DFT results

Task: estimate the r²SCAN result for rhombohedral GaPdNb6 [R-3].
Answer: cell volume per atom 17.2 Å^3/atom

Q: What does optPBE-vdW give for hexagonal MnS2 [P6_3mc] (-2.4% (0001) biaxial strain)?
A: The cell volume per atom is 18.4 Å^3/atom.
Experiment gives unstrained MnS2 (Pa-3) a volume of 18.76 Å³/atom (diffraction).

Q: What does PET-OMat-S (machine-learned potential) give for ZrTaC2 [P-3m1]?
A: The cell volume per atom is 12.1 Å^3/atom.

Q: What does GGA-PBEsol give for B-Ta2O5 [C2/c] (+1% biaxial strain in the (100) plane)?
A: The cell volume per atom is 12.2 Å^3/atom.
In the lab, unstrained Ta2O5 (Pmmm) shows a volume of 12.73 Å³/atom (diffraction).

Task: estimate the GGA-PBEsol result for tetragonal In2CaSb [P4/mmm] (3 GPa) (remark: doubtful).
Answer: mean Fermi velocity ⟨vF⟩ 7.632 10⁵ m/s

Task: estimate the HSE06+D3(BJ) result for trigonal Sn4HfS4Se6 [P3m1] (+1% (0001) biaxial strain).
Answer: photon energy at which the absorption coefficient reaches 10 μm⁻¹ 2.449 eV, reflectivity at 589 nm 29.55 %, 589 nm refractive index 3.376, extinction coefficient at 589 nm 0.142, 193 nm refractive index 2.543 and extinction coefficient at 193 nm 2.315

Q: What does LDA give for Ca2CdZnO2S2 [P3m1]?
A: The electron effective mass m* is 0.29 m₀.

Task: estimate the SevenNet-l3i5+D3(BJ) (machine-learned potential) result for LaCuF6 [R-3m].
Answer: cell volume per atom 12.1 Å^3/atom